{"compound": "Sr2RhZn", "space_group": "Amm2", "method": "PET-MAD-S 1.6 (machine-learned potential)", "K_0 [GPa]": 33}
{"compound": "MgZn3Se2Te2", "space_group": "P3m1", "system": "ε_biax = -1.2% in the (0001) plane", "method": "DFT (r2SCAN)", "lowest optical-branch frequency at the BZ center (negative for an imaginary mode) [1/cm]": 31.07}
{"compound": "Sc2In2GaN5", "space_group": "R3m", "method": "DFT-PBEsol", "CBM effective mass [mₑ]": 0.45}
{"compound": "Co2NbSi2", "space_group": "I4/mmm", "method": "DFT (LDA)", "heat of formation [eV per atom]": -0.66}
{"compound": "YPdCu4", "space_group": "R3m", "method": "hybrid DFT (HSE06)", "remark": "without LO-TO splitting", "highest optical phonon frequency at Γ [1/cm]": 293}
{"compound": "Tl2PBi", "space_group": "I-42d", "method": "DFT-PBEsol", "density of states N(E) averaged over approximately E_F ± 0.2 eV [states/eV per atom]": 0.141}
{"compound": "CaCo2Si2N", "space_group": "I4/mmm", "method": "WC", "density of states N(E) averaged over approximately E_F ± 0.2 eV [states/eV per atom]": 0.604}
{"compound": "MgBeSe2", "space_group": "P-4m2", "method": "DFT (LDA)", "volume [Å3/atom]": 20.7}
{"compound": "MoPt2", "space_group": "Immm", "system": "-0.5% uniaxial deformation along [100]", "method": "MEAM (force field)", "volume [Å3/atom]": 14.9, "lab value": "unstrained MoPt2 (Immm): volume 15.06 Å³/atom (diffraction)"}
{"compound": "LaCuPdIn", "space_group": "R3m", "method": "hybrid DFT (HSE06)", "density of states N(E) averaged over approximately E_F ± 0.2 eV [states/eV per atom]": 0.634, "average band velocity magnitude at E_F [10⁵ m/s]": 5.383}
{"compound": "InGa2AlSb4", "space_group": "Amm2", "system": "ε_biax = -3% in the (100) plane", "method": "MACE-MPA-0 (machine-learned potential)", "elastic strain energy [meV atom⁻¹]": 17.02, "average in-plane stress (tensile positive) [GPa]": -2.933}
{"compound": "HfZrCSb", "space_group": "P-6m2", "method": "PET-OMat-S (machine-learned potential)", "volume [Å3/atom]": 17.8}
{"compound": "PtS", "space_group": "P4_2/m", "method": "HISS+SOC", "theoretical smallest direct gap [eV]": 1.909, "lab value": "PtS (tetragonal, B17, P42/mmc): band gap 0.64 eV (polycrystal, thermal gap, p-type)"}
{"compound": "Li2O", "space_group": "P4_2/mnm", "system": "ε_biax = +3% in the (001) plane", "method": "DFT (LDA)", "volume [Å3/atom]": 9.5, "lab value": "unstrained Li2O (Fm-3m): volume 8.18 Å³/atom (diffraction)"}
{"compound": "La6As3P", "space_group": "Cm", "system": "+1.5% uniaxial deformation along [100]", "method": "DFT-PBEsol", "lowest optical-branch frequency at the BZ center (negative for an imaginary mode) [1/cm]": 61.30}
{"compound": "Co2Ni2GaHg3", "space_group": "Fmmm", "method": "rev-vdW-DF2", "remark": "doubtful: it includes the strain energy of another functional's geometry", "heat of formation [eV per atom]": 0.23}
{"compound": "MgSe", "space_group": "P42/mnm", "system": "+1.6% biaxial strain in the (100) plane", "method": "r2SCAN+D3(BJ)", "static dielectric constant ε_0": 6.7}
{"compound": "HfPdIn", "space_group": "P6_3/mmc", "method": "MACE-MPA-0 (machine-learned potential)", "lowest optical-branch frequency at the BZ center (negative for an imaginary mode) [1/cm]": 50.77}
{"compound": "monoclinic Ba2BiTaO6", "method": "DFT-PBEsol", "K_0 [GPa]": 135}
{"compound": "Ti2AgGa", "space_group": "Fm-3m", "method": "DFT (r2SCAN)", "volume [Å3/atom]": 16.4}
{"compound": "LiZnP", "space_group": "F-43m", "system": "at 3 GPa", "method": "PET-MAD-S 1.6 (machine-learned potential)", "volume [Å3/atom]": 14.9, "lab value": "LiZnP (F-43m) at ambient pressure: volume 16.08 Å³/atom (diffraction)"}
{"compound": "Y3PdLiAg", "space_group": "I4/mmm", "method": "BEEF-vdW", "density of states N(E) averaged over approximately E_F ± 0.4 eV [states/eV per atom]": 0.887, "formation energy referenced to the P4/mmm phases of Y3PdAg2 and Y3PdLi2 [meV atom⁻¹]": -11.46}
{"compound": "BaSr2ZnSi2O8", "space_group": "P-3m1", "method": "CAM-B3LYP", "remark": "without LO-TO splitting", "highest optical phonon frequency at Γ [1/cm]": 1027}
{"compound": "Ta2W2CN3", "space_group": "P3m1", "method": "DFT (r2SCAN)", "volume [Å3/atom]": 10.6}